Benchmark for titanite-type CaSi2O5 (C2/c)

Volume
- calculated, GGA-PBE: 10.36 Å³/atom
- calculated, HSE06+D3: 9.81 Å³/atom
- calculated, revPBE: 10.57 Å³/atom
- calculated, HSE: 10.05 Å³/atom
- calculated, PBE0: 10.04 Å³/atom
- calculated, PET-OMat-S+D3(BJ) (machine-learned potential): 10.13 Å³/atom
- calculated, r²SCAN: 10.04 Å³/atom
- calculated, GGA-PBEsol: 10.06 Å³/atom
- calculated, B3LYP: 10.25 Å³/atom
- calculated, DFT-LDA: 9.76 Å³/atom
- calculated, vdW-DF3-opt2: 10.12 Å³/atom
- calculated, vdW-DF2: 10.65 Å³/atom
- calculated, revPBE+D3: 10.1 Å³/atom
- calculated, SCAN: 9.98 Å³/atom
- experiment: 10.00 Å³/atom (diffraction)

Bulk modulus
- calculated, r²SCAN+D3, Reuss's bound, as under hydrostatic pressure: 178 GPa
- calculated, PBE0: 180 GPa
- calculated, rVV10, Reuss's bound, as under hydrostatic pressure: 158 GPa
- calculated, HSEsol, Reuss's bound, as under hydrostatic pressure: 179 GPa
- calculated, optB88-vdW: 169 GPa
- calculated, BLYP, Reuss's bound, as under hydrostatic pressure: 149 GPa
- calculated, GGA-PBEsol: 170 GPa
- calculated, AM05: 166 GPa
- calculated, DFT-LDA: 182 GPa
- calculated, r²SCAN: 181 GPa
- calculated, r²SCAN0: 192 GPa
- calculated, optB86b-vdW, Reuss's bound, as under hydrostatic pressure: 163 GPa
- calculated, r²SCAN+D4: 184 GPa
- calculated, HSE06+D3, Reuss's bound, as under hydrostatic pressure: 180 GPa
- experiment: 178.2 GPa (titanite structure, A2/a, isothermal, high-pressure phase, K' fixed at 4, high-pressure X-ray diffraction)